{"compound": "Hf-Cu-In compound HfCuIn", "space_group": "No. 186", "method": "DFT (PBEsol)", "elastic tensor component C33 [GPa]": 160.4, "elastic tensor component C44 [GPa]": 82.04, "isotropic Poisson ratio (VRH)": 0.263, "isotropic aggregate VP [km/s]": 4.346, "speed of sound (shear waves, polycrystal) [km/s]": 2.465, "ΘD (elastic) [K]": 310.7}
{"compound": "Ca2RhAl3", "space_group": "R-3m", "method": "DFT (PBEsol)", "ρλ figure of merit for basal-plane transport [10⁻¹⁶ Ω m²]": 14.77, "ρ × λ parallel to the c axis [10⁻¹⁶ Ω m²]": 14.72, "isotropic Poisson ratio (VRH)": 0.234, "isotropic aggregate VP [km/s]": 6.257, "speed of sound (shear waves, polycrystal) [km/s]": 3.688, "ΘD (elastic) [K]": 454.1}
{"compound": "Ga2AlNi3Fe3Ta3", "space_group": "No. 44", "method": "optB86b-vdW", "average DOS within approximately ±0.4 eV of the Fermi level [states/eV per atom]": 0.731, "spin polarisation in the vicinity of the Fermi level [%]": 0.10, "largest local magnetic moment (spin contribution) [μ_B]": 1.025}
{"compound": "Cs2SrSnTe4", "space_group": "I-42m", "system": "on the lattice of Rb2SrSnTe4", "method": "PET-MAD-S 1.6 (machine-learned potential)", "remark": "without LO-TO splitting", "highest Γ-point phonon frequency [cm-1]": 180}
{"compound": "Ru2LaGeP", "space_group": "No. 107", "system": "+2% biaxial strain in (001), no Poisson relaxation", "method": "DFT (PBEsol)", "minimum optical phonon frequency ω_min at the Γ point (imaginary modes negative) [cm-1]": 103.8}
{"compound": "cadmium sulfide (CdS)", "space_group": "No. 160", "observed": "CdS (F-43m): highest zone-centre phonon 246 cm⁻¹ (film, 4.1 nm, 100 K, in situ resonant Raman)", "method": "Stillinger-Weber (force field)", "remark": "without LO-TO splitting", "highest Γ-point phonon frequency [cm-1]": 383}
{"compound": "Nb5Si (niobium silicide)", "space_group": "No. 65", "method": "DFT (PBEsol)", "average DOS within approximately ±0.2 eV of the Fermi level [states/eV per atom]": 0.864, "directionally averaged bare plasma frequency [eV]": 3.939, "mean ρ0 × λ over crystal directions [10⁻¹⁶ Ω m²]": 11.86}
{"compound": "Ga2Si2O7", "space_group": "No. 12", "method": "sX-LDA", "calculated band-gap energy [eV]": 5.53}
{"compound": "CdAs2", "space_group": "I4122", "method": "PET-OMAD-S (machine-learned potential)", "volume per atom [Å^3/atom]": 24.8}
{"compound": "Mo-Ir-Ni-Zn compound MoIrNiZn", "space_group": "No. 119", "method": "hybrid DFT (HSE06)", "volume per atom [Å^3/atom]": 13.3}
{"compound": "Mo-Pt compound MoPt", "space_group": "No. 51", "system": "strained +3.6% in shear between [010] and [001]", "method": "HISS", "minimum optical phonon frequency ω_min at the Γ point (imaginary modes negative) [cm-1]": 101.5}
{"compound": "AgHf4C2S", "space_group": "No. 187", "method": "BEEF-vdW", "ΔHf [eV/atom]": -0.93}
{"compound": "Sb8Te3S9", "space_group": "No. 6", "method": "r2SCAN+D3(BJ)", "directional harmonic mean hole mass ⟨1/mh*⟩⁻¹ [mₑ]": 0.699, "ω_max(Γ) of the simulation cell [cm-1]": 332.0, "energy of mixing ΔE_mix (reference states: Sb2S3 and Sb2Te3, both in space group Pnma) [meV/atom]": 21.58}
{"compound": "cupric oxide (CuO)", "space_group": "No. 131", "system": "+4.5% biaxial strain in (100), no Poisson relaxation", "method": "PBEsol+DMFT", "largest paramagnetic-state d-shell local moment at long times [μ_B]": 0.872, "maximum instantaneous local moment of a d shell [μ_B]": 0.955}
{"compound": "Ba2SeH2", "space_group": "No. 139", "system": "under biaxial strain of +1% in the (100) plane", "method": "PET-OMat-S+D3(BJ) (machine-learned potential)", "energy difference ΔE with respect to the unstrained lattice [meV/atom]": 1.160, "mean in-plane stress σ∥ (positive = tensile) [GPa]": 0.774}
{"compound": "Au2AsPO8", "space_group": "No. 5", "method": "DFT (r2SCAN)", "ω_max(Γ) of the simulation cell [cm-1]": 1034, "energy of mixing ΔE_mix (reference states: AuPO4 and AuAsO4, both in space group C2/c) [meV/atom]": 3.717}